At the DFT (LDA) level, hexagonal AlMo₄GeC₂ [P6̄m2, hexagonal] shows a ΔEf of -0.2 eV per atom.
At the DFT-HSE06 level, orthorhombic intermetallic BaZrAu₂Ga₂ [Amm2, orthorhombic] shows a density of states within about 0.4 eV of the Fermi energy of 0.330 states/eV per atom.
At the DFT-HSE06 level, monoclinic ordered In₀.₅Ga₀.₅As₀.₅Sb₀.₅ [Cc, monoclinic] shows a computed direct band gap of 0.508 eV.
According to WC, cotunnite-type CaCl₂ has a volume of 22 A^3/atom. Measurements on CaCl2 (Pnnm) find a volume of 28.09 Å³/atom (diffraction).
At the r2SCAN+rVV10 level, monoclinic NiCoF₂Br₂ [Pm, monoclinic] shows a total magnetic moment per atom of 0.8 μB/atom.
According to DFT-PBEsol, tetragonal MgTa₂O₆ (magnesium tantalum oxide) [P4₂/mnm, tetragonal] (ε_biax = +1.5% in the (001) plane) has a strain energy per atom of 5.297 meV atom⁻¹ and an average in-plane stress (tensile positive) of 4.878 GPa.
According to DFT-r2SCAN, monoclinic ordered MgLaLiSi₁.₅Ge₀.₅ [C2, monoclinic] has a calculated density of 3.946 g/cm^3, a ⟨dNN⟩ of 2.689 Å, a unit-cell edge length a of 6.111 Å, a lattice parameter b of 11.21 Å, a lattice parameter c of 6.107 Å and a β (conventional cell) of 90.05 deg.
At the WC level, cubic MgZr₃P (magnesium zirconium phosphide) [Pm3̄m, cubic] shows a density of states within about 0.2 eV of the Fermi energy of 0.662 states/eV per atom.
At the r2SCAN+D3(BJ) level, orthorhombic Ba₂PdO₄ (barium palladium oxide) [Cmmm, orthorhombic] shows a lowest Γ-point phonon frequency excluding acoustic modes (imaginary reported as negative) of 67.26 cm^-1.
At the MACE-MPA-0+D3(BJ) (machine-learned potential) level, monoclinic Bi₃ScSe₄Cl₄ [Cm, monoclinic] shows a B0 of 26 GPa.
According to r2SCAN+D3(BJ), rhombohedral Ag₂SnBr₆ (silver tin bromide) [R3̄, rhombohedral] (external pressure of 4 GPa) (remark: without LO-TO splitting) has a maximum zone-center phonon frequency (no LO-TO splitting) of 221 cm^-1.
At the DD-RSH-CAM level, monoclinic ScS₂ (scandium sulfide) [C2/m, monoclinic] (fixed LuS₂ cell) shows a computed VBM–CBM gap of 2.8 eV.
At the DFT-PBEsol level, ErAuCu4 [F-43m] (-2.4% biaxial strain in the (001) plane) shows a total magnetic moment per atom of 0.4 μB/atom.
According to DFT-r2SCAN, tetragonal intermetallic V₂AgPd₅ [I4/mmm, tetragonal] (fixed V₂NiPd₅ cell) has a lowest Γ-point phonon frequency excluding acoustic modes (imaginary reported as negative) of 71.70 cm^-1.
According to MACE-MPA-0 (machine-learned potential), Pd3Se2 [R32] has a modulus of rigidity (Hill average) of 18.85 GPa, a Hill Young's modulus EH of 51.55 GPa, a stiffness matrix element C11 of 93.31 GPa, a stiffness matrix element C12 of 56.45 GPa, a stiffness matrix element C13 of 42.08 GPa and a stiffness matrix element C33 of 113.8 GPa.
At the DFT-r2SCAN level, tetragonal intermetallic TiGa₂Al [I4/mmm, tetragonal] shows a density of states within about 0.2 eV of the Fermi energy of 0.382 states/eV per atom, a mean magnitude of the group velocity on the Fermi surface of 5.247 10⁵ m/s, a Drude plasma energy ħω_p averaged over directions of 4.581 eV, a Drude plasma frequency for light polarized in the basal plane of 4.668 eV, an ωp ∥ c of 4.402 eV and a direction-averaged ρλ of 14.61 10⁻¹⁶ Ω m².
According to PET-OMat-S (machine-learned potential), orthorhombic ordered Ga₀.₈Al₀.₂P [Imm2, orthorhombic] has a modulus of rigidity (Hill average) of 49.12 GPa, a Hill Young's modulus EH of 121.3 GPa, a Poisson's ratio νH in the Hill approximation of 0.235, an empirical-model Hv of 7.417 GPa, a polycrystalline longitudinal elastic wave velocity vl of 6.220 km/s and a shear sound speed (polycrystalline) of 3.660 km/s.
At the DFT-r2SCAN level, Zn5S3Te2 [I-4m2] shows a volume of 23 A^3/atom.
At the MACE-MPA-0 (machine-learned potential) level, Mo3Al [Immm] shows a volume of 15 A^3/atom.
At the BEEF-vdW level, cubic Ba₄Zr₃PbO₁₂ (barium zirconium lead oxide) [Im3̄m, cubic] shows a ΔEf of -3.0 eV per atom.
At the revM06 level, Ruddlesden–Popper Sr3Ti2O7 [I4/mmm] (+0.8% biaxial strain in the (001) plane) shows a computed VBM–CBM gap of 5.4 eV. Experimentally, unstrained Sr3Ti2O7 (layered perovskite, I4/mmm) has a band gap of 3.2 eV.
According to r2SCAN+D3(BJ)-ATM, tetragonal Au₄O₃ (gold oxide) [I4₁/amd, tetragonal] has a volume of 16 A^3/atom.
At the optB88-vdW level, CaSc2Se4 [I422] shows a volume of 27 A^3/atom.
According to PBE0+SOC, Ag2GaAlSe4 [I-42m] has a volume of 25 A^3/atom.